Simulation summary

HSE06+D3 run on PoSe2 [C2/m] (remark: doubtful: the cell's symmetry or starting geometry may have kept it from a lower structure; without LO-TO splitting) finished: highest Γ-point phonon frequency = 244 cm-1
LDA run on strontium metaplumbate (SrPbO3) [R-3] finished: calculated band-gap energy = 1.36 eV [experimental value: SrPbO3 (Pnma): band gap = 1.76 eV (optical)]
SevenNet-0 (machine-learned potential) run on Cu2Te3Ti [Imm2] finished: heat of formation = -0.27 eV/atom
PBEsol run on CaC2-type barium dioxide finished: lowest ω_opt(Γ) (< 0 if imaginary) = 162.8 cm-1
rMS-RPBEl run on AlIn2Y3 [P4/mmm] finished: atomic volume = 25.7 Å^3/atom
HSE06 run on F3NO4Sn3 [R3], at 5 GPa (remark: doubtful: two programs disagree under PBEsol) finished: calculated band-gap energy = 2.21 eV
r²SCAN+rVV10 run on AuClCs2 [Cmcm] finished: directionally averaged hole effective mass (harmonic mean) = 0.469 m_0
PBEsol run on Al4As3In2P3 [P3m1], on the lattice of Ga2Al4P3As3 (remark: without LO-TO splitting) finished: highest Γ-point phonon frequency = 485 cm-1
TPSS run on LiNbO3-type MgTiO3 [R3c] finished: directionally averaged hole effective mass (harmonic mean) = 1.824 m_0
CHGNet 0.3.0 (machine-learned potential) run on CrB [Cmcm], +0.75% shear strain between [001] and [010] finished: energy difference ΔE with respect to the unstrained lattice = 0.104 meV atom⁻¹, shear stress = 0.537 GPa
SCAN run on ThCr2Si2-type As2LaNi2 finished: electronic DOS in a window of about ±0.2 eV centered on the Fermi energy = 0.496 states/eV per atom
rev-vdW-DF2 run on Nb2Pd [Fmmm], +0.5% biaxial strain in the (100) plane finished: electronic DOS in a window of about ±0.2 eV centered on the Fermi energy = 0.724 states/eV per atom, average electron speed at the Fermi level = 5.056 10⁵ m/s, energy difference ΔE with respect to the unstrained lattice = 0.475 meV atom⁻¹, half-trace of the in-plane stress tensor (compression negative) = 0.783 GPa